First-principles data

Calculations on substitutional cobalt on the palladium site (Co_Pd) in AgPd₂Zn [Fm-3m] (site fraction 1/16) with HISS yield a density of states within about 0.4 eV of the Fermi level of 0.236 states/eV per atom, a spin polarisation near the Fermi level of -8.66 % and a largest spin moment on one atom of 2.758 μB.

With GAM, we obtain for AgInO₈SSe [Cm] an energy of mixing from AgInSe2O8 and AgInS2O8 in the C2/m structure of 4.752 meV/atom.

With HISS, we obtain for Cl₉Cs₅Nb₂S₄ [Immm] a calculated widest gap near the Fermi level of 3.341 eV and a calculated gap between filled and empty levels of 3.341 eV.

Calculations on In substituting for Al (11-fold site) in NpAl4 [Imma] (12.5% In) with mBEEF (remark: not the ground state) yield a density of states within about 0.4 eV of the Fermi level of 0.986 states/eV per atom, a spin polarisation near the Fermi level of 57.48 %, a net spin moment of the cell of 8.022 μB and a largest spin moment on one atom of 3.727 μB.

As measured, WS1.4Se0.6 (alloy, P63/mmc) has an optical gap of 1.81 eV (1 layer, micro-photoluminescence peak). Calculations on substitutional bromine on the selenium site (Br_Se) (site 3 of 3) in ordered WS₁.₄Se₀.₆ [Cm] (site fraction 1/9) with HSE06+D3(BJ) yield a calculated widest gap near the Fermi level of 1.291 eV and a calculated gap between filled and empty levels of 0.000 eV.

With r²SCAN, we obtain for Ag₂Al₈Cu₂Ni₃Pt [Fmm2] a density of states within about 0.4 eV of the Fermi level of 0.279 states/eV per atom and an energy of mixing from Pt2AgCuAl4 and Ni2AgCuAl4 in the Pmm2 structure of -4.574 meV/atom.

With DFT-LDA, we obtain for the (100) SZn₂Zr₄ surface [C2/m] (film thickness 8.9 Å) (remark: doubtful: it includes the strain energy of another functional's geometry) a surface energy of 2.09 J/m².

With PET-OMat-S (machine-learned potential), we obtain for the (0001) beta-Ge₃N₄ surface [P6₃/m] (film thickness 7.7 Å) a surface energy of 1.95 J/m².

Calculations on substitutional lead on the silicon site (Pb_Si) (site 2 of 4) in P₄RuSi₄ [P1] (site fraction 1/16) with MS-PBEl (remark: doubtful: it includes the strain energy of another functional's geometry) yield a substitution energy of 1.87 eV.

Calculations on a neutral scandium-on-magnesium antisite (Sc_Mg) (next to 2 La, 10 Mg and 2 Sc) in LaMg₆Sc [P4/mmm] (cell size N_atoms = 32) with HSE yield a density of states within about 0.4 eV of the Fermi level of 0.491 states/eV per atom.

With r²SCAN, we obtain for the (001) CN₂Nb₃ surface [Immm] (film thickness 4.7 Å) a surface energy of 2.10 J/m².

With SevenNet-0 (machine-learned potential), we obtain for OsP₄Ru [P2/m] a bulk modulus of 171 GPa.

Calculations on Pt₂S₆Sn [C2/m] with r²SCAN+rVV10 yield a calculated band gap of 1.35 eV.

Calculations on a (001) film of BaSr (about 10 Å thick, with Eu for the outermost Sr) with GGA-PBEsol yield a net moment of 1.84 μB per atom.

With GGA-PBEsol, we obtain for substitutional lead on the silicon site (Pb_Si) (5-fold site) in Mg₅Si₃ [I4/mcm] (Pb doping level: 16.7%) a density of states within about 0.4 eV of the Fermi level of 0.384 states/eV per atom.

Calculations on the (101) B₂BaRh₂ surface [I4/mmm] (film thickness 3.7 Å) with r²SCAN yield a mean distance to the nearest neighbour of 2.257 Å, a distance between the film's outermost nuclei of 2.207 Å and a shortest distance between two atoms of 1.981 Å.

With GGA-PBEsol, we obtain for Fe₅GaTi₄ [P4/mmm] (remark: without LO-TO splitting) a top optical phonon of 390 cm⁻¹.

Calculations on neutral interstitial rubidium (Rbᵢ) in GeRb₂Zn [Cmcm] (cell size N_atoms = 32) with PBE0 (remark: doubtful) yield a net spin moment of the cell of 1 μB.

With optB88-vdW, we obtain for Al substituting for Sn in SnGe3 [R-3m] (1 in 8) (remark: doubtful: it includes the strain energy of another functional's geometry) a substitution energy of -0.27 eV.

Calculations on the (001) surface of PaCl4 [I41/amd] (13.1 Å film) with r²SCAN yield a largest spin moment on one atom of 1.071 μB.

With HSE, we obtain for the (100) Br₃KSn surface [Cmcm] (film thickness 6.4 Å) a calculated smallest direct gap of 1.890 eV.

With GGA-PBEsol, we obtain for Zn substituting for Ga (site 5 of 6) in Ga6AlSb7 [P1] (1 in 12) (remark: doubtful) a substitution energy of 0.32 eV.

With GGA-PBEsol, we obtain for a neutral iridium vacancy (V_Ir) (site 1 of 2) in Ir₃Mg₂Zn₃ [Amm2] (cell size N_atoms = 24) a density of states within about 0.4 eV of the Fermi level of 0.464 states/eV per atom.

With HSE, we obtain for the (11-20) In₂NTi₂ surface [R-3m] (film thickness 10.9 Å) a calculated band gap of 0.00 eV.

Calculations on a neutral Ir vacancy (next to 12 Ir) in Ir7Rh [Fm-3m] (32-atom cell) with GGA-PBEsol yield a density of states within about 0.4 eV of the Fermi level of 1.003 states/eV per atom.

Calculations on the (100) ordered Sr₀.₇Ca₀.₃ surface [P-1] (film thickness 11.1 Å) with r²SCAN+D3(BJ) (remark: doubtful) yield a density of states within about 0.2 eV of the Fermi level of 1.366 states/eV per atom.

With r²SCAN+rVV10, we obtain for Ge4SeS3 [Cm] a density of 3.979 g/cm³, a mean distance to the nearest neighbour of 2.430 Å, a mean distance from S to its 3 nearest neighbours of 2.420 Å and a mean distance from Se to its 3 nearest neighbours of 2.529 Å.

Calculations on HfZr6N7 [I4/mmm] with GGA-PBEsol yield a density of states within about 0.4 eV of the Fermi level of 0.315 states/eV per atom, a shear modulus (Hill average) of 169.5 GPa, a Young's modulus (Hill average) of 421.0 GPa, an elastic constant C11 of 484.3 GPa, an elastic constant C12 of 223.4 GPa and an elastic constant C13 of 106.4 GPa.

Calculations on ordered Ba₀.₅Ca₀.₅Mg₂Au₃ [I4/mmm] with mBEEF yield an energy of formation of -0.69 eV per atom.

With HSE, we obtain for substitutional gallium on the aluminum site (Ga_Al) in AlC₂Nb₄ [Cmcm] (site fraction 1/4) a density of states within about 0.4 eV of the Fermi level of 0.331 states/eV per atom.

Calculations on substitutional lutetium on the lead site (Lu_Pb) in alpha-O₂Pb [Pbcn] (site fraction 1/16) with GGA-PBEsol yield a lattice constant a of 5.087 Å, a lattice constant b of 5.913 Å, a lattice constant c of 5.466 Å, a mean distance from the doped site to its 6 nearest neighbours of 2.209 Å and a change in volume per atom of -0.125 %.

Calculations on a neutral As interstitial in AsNbO4 [P21] (24-atom cell) with HISS yield a calculated widest gap near the Fermi level of 2.190 eV, a calculated gap between filled and empty levels of 2.190 eV, a net spin moment of the cell of 1 μB and a largest spin moment on one atom of 0.229 μB.